Simulation summary

* hexagonal Laves phase TaCr<sub>2</sub>, pressurized to 20 GPa: PBEsol electronic density of states near the Fermi level (within about 0.4 eV) 0.914 states/eV per atom
* Ga<sub>2</sub>PSb (P-4m2, no. 115), using the In<sub>2</sub>PSb cell parameters: PBE0 (remark: doubtful: the run may have ended in a false, metastable or unconverged electronic or spin state) calculated E<sub>g</sub> 0.56 eV
* ordered Ba$_{0.5}$Sr$_{0.5}$HfO$_{3}$ (I$\bar{4}$2m), -2% (110) biaxial strain: PBEsol0 calculated E<sub>g</sub> 6.03 eV
* HfSiO<sub>4</sub> (Cmmm, no. 65): PBE atomic volume 10.4 Å^3/atom; vs experimental value: HfSiO4 (I41/amd): volume = 10.73 Å³/atom (diffraction)
* Pd3RuGe2Si2 (Pm): AM05 electronic density of states near the Fermi level (within about 0.2 eV) 0.275 states/eV per atom
* NiMo2 (Fm-3m): PBE E<sub>f</sub> 0.68 eV per atom
* CuPt-ordered In<sub>2</sub>PAs (R3m, no. 160): PBEsol B<sub>0</sub> 59 GPa
* Ta<sub>3</sub>VS<sub>10</sub> (Amm2, no. 38): r2SCAN atomic volume 27.8 Å^3/atom
* Zr<sub>2</sub>Ti<sub>3</sub>N<sub>5</sub> (I4/mmm, no. 139), biaxial ε<sub>∥</sub> = +0.75%, (001) plane: PBE atomic volume 10.9 Å^3/atom
* WSn<sub>2</sub>Se<sub>6</sub> (C2/m, no. 12): rev-vdW-DF2 mean distance between the tungsten site and the 6 closest atoms 2.562 Å
* GeBi<sub>2</sub>STe<sub>3</sub>, two-dimensional crystal: LDA lattice parameter a 4.143 Å, mean nearest-neighbour (NN) spacing 2.884 Å, thickness d from the bottommost to the topmost atom 10.51 Å, shortest bond length from Ge to its first coordination sphere 2.775 Å, maximum distance from Ge to its first-shell neighbors 2.980 Å
* MgCd3Zn2O6 (P3m1): PBE lowest q = 0 optical phonon frequency ν<sub>opt</sub> (minus sign if imaginary) 31.52 cm-1